Calculated properties

At the GFN1-xTB (tight binding) level, TaW7 (space group C2/m) shows a V/N of 16.7 Å^3/atom.
According to DFT-r2SCAN, PtTe2 (space group Pa-3) has a V/N of 24.5 Å^3/atom. In the lab, PtTe2 (P-3m1) shows a volume of 24.43 Å³/atom (diffraction).